First-principles data

Compound & Symmetry & Case & Functional & Remark & Result & measured \\
\hline
ordered In$_{0.25}$Al$_{0.75}$N & P3m1 & (0001) in-plane biaxial strain of -1% & DFT-PBEsol & - & calculated band gap 1.07 eV & - \\
InGaAsSb & R3m & +2.4% biaxial strain in the (0001) plane & MACE-MPA-0 (machine-learned potential) & - & volume 31.2 Å³/atom & - \\
Li$_{2}$MnCoP$_{2}$ & P$\bar{4}$m2 & (001) in-plane biaxial strain of +0.5% & r2SCAN+rVV10 & - & calculated band gap 0.00 eV & - \\
wurtzite MgO & P63mc & - & PET-OMAD-S (machine-learned potential) & - & lowest optical phonon at the zone centre (negative if imaginary) 185.5 cm⁻¹ & - \\
ordered In$_{0.5}$Ga$_{0.5}$As & P3m1 & (11$\bar{2}$0) in-plane biaxial strain of +0.75% & DFT-PBEsol & - & lowest optical phonon at the zone centre (negative if imaginary) 44.67 cm⁻¹ & - \\
wurtzite ZnS & P6$_{3}$mc & - & DFT-r2SCAN & - & lattice constant a 3.804 Å; lattice constant c 6.244 Å; density 4.135 g/cm³; mean distance to the nearest neighbour 2.333 Å & a = 3.82, c = 6.26 Å (wurtzite 2H, synthetic), density 4.09 g/cm³ (wurtzite 2H, X-ray density) \\
InGaAlAs$_{3}$ & P3m1 & under uniaxial strain of +1.5% in the [11$\bar{2}$0] direction & DFT-PBE & - & mean transverse strain -0.335 % & - \\
Mg$_{4}$Zn$_{3}$O$_{7}$ & Cm & under uniaxial strain of -1.5% in the [001] direction & rigid-ion Morse (force field) & - & volume 9.3 Å³/atom & - \\
Rb$_{3}$BrI$_{2}$ & P4/mmm & with the lattice vectors of Cs$_{3}$BrI$_{2}$ & DFT-PBEsol & - & lowest optical phonon at the zone centre (negative if imaginary) 13.81 cm⁻¹; mean electronic relative permittivity 3.059 & - \\
InGaPSb & P3m1 & +1% biaxial strain in the (0001) plane & PET-MAD-S 1.6 (machine-learned potential) & - & lowest optical phonon at the zone centre (negative if imaginary) 46.86 cm⁻¹ & - \\
epsilon-Ag3Sn & Pmmn & -0.75% biaxial strain in the (001) plane & PET-OMAD-S (machine-learned potential) & - & volume 18.0 Å³/atom & unstrained Ag3Sn (Pmmn): volume 18.49 Å³/atom (diffraction) \\
Y$_{2}$NF$_{2}$Br & P$\bar{6}$m2 & - & DFT (LDA) & - & formation energy -3.03 eV/atom & - \\
cubic HfO$_{2}$ & - & P = 9 GPa & HSE06@PBE & - & calculated band gap 5.69 eV & HfO2 (phase not stated) at ambient pressure: band gap 5.65 eV (indirect) \\
Mn$_{4}$Bi$_{3}$As & P$\bar{6}$m2 & with the lattice vectors of Mn$_{4}$Sb$_{3}$As & revTPSS & - & net magnetic moment 1.64 μB/atom & - \\
Ca₂RuSnO₆ & P4/mmm & using the Pb₂RuSnO₆ cell parameters & SCAN & doubtful: a missing or small moment may come from starting with too little spin, or none & density of states within about 0.2 eV of the Fermi level 0.486 states/eV per atom; largest spin moment on one atom 0.000 μB & - \\
Au$_{3}$Pb & Fm$\bar{3}$m & - & PET-OMat-S (machine-learned potential) & - & formation energy 0.03 eV/atom & - \\